Formula  Space group  System  Theory  Cell volume per atom [A^3/atom]  measured
chalcopyrite CuGaTe2  I-42d  -  r²SCAN  27  -
rhombohedral Al$_{2}$As$_{2}$O$_{7}$Sr  R32, #155  -  HSE06  15  -
orthorhombic Er$_{4}$Ge$_{4}$Li  Pnma, #62  -  r²SCAN  22  -
Ho3Cu4Ge4  Immm  -  r²SCAN  17  volume 17.33 Å³/atom (diffraction)
tetragonal As$_{4}$GeHg$_{2}$Sn  I$\bar{4}$, #82  -  r2SCAN+rVV10  27  -
monoclinic NdS$_{6}$Tm$_{3}$  P2$_{1}$/m, #11  -  r²SCAN  23  -
monoclinic Ba$_{2}$O$_{6}$SrTe  C2/m, #12  -  r²SCAN  16  -
hexagonal AgGeYb  P$\bar{6}$2m, #189  -  r²SCAN  21  volume 19.81 Å³/atom (diffraction)
Be2Ge2AsP3  C2  -  r2SCAN+rVV10  18  -
cubic OsSc$_{2}$Sn  Fm$\bar{3}$m, #225  -  r²SCAN  19  -
V6PdGa  Pm-3  no spin  r²SCAN  14  -
trirutile-type Al$_{2}$O$_{6}$Te  -  -  r²SCAN  10  -
tetragonal SSeZn$_{2}$  I$\bar{4}$2d, #122  -  HSE06  21  -
BiTe  P-3m1  -  optB86b-vdW  35  volume 33.89 Å³/atom (diffraction)
orthorhombic ClNSi  Pca2$_{1}$, #29  -  r²SCAN  18  -
CrB4  Pnnm  -  r²SCAN  7  CrB4 (Immm): volume 7.48 Å³/atom (293 K, diffraction)
tetragonal barium trisulfide (BaS$_{3}$)  P$\bar{4}$2$_{1}$m, #113  -  r²SCAN  25  BaS3 (P21212): volume 24.16 Å³/atom (diffraction)
InGa2N3  Cmc21  -  HSE06  13  -
CuAu-I ordered InGaAs2  P-4m2  -  HSE06  26  -
Ca2UO5  C2/c  -  r²SCAN  15  -
orthorhombic F$_{7}$Lu$_{2}$Na  Cmm2, #35  -  r²SCAN  17  -
tetragonal CaHfPt  P4/nmm, #129  -  r2SCAN+rVV10  25  -
tetragonal HgTm$_{2}$  I4/mmm, #139  -  r2SCAN+rVV10  26  -
rhombohedral Ge$_{2}$MgMnO$_{6}$  R3, #146  -  r2SCAN+U  10  -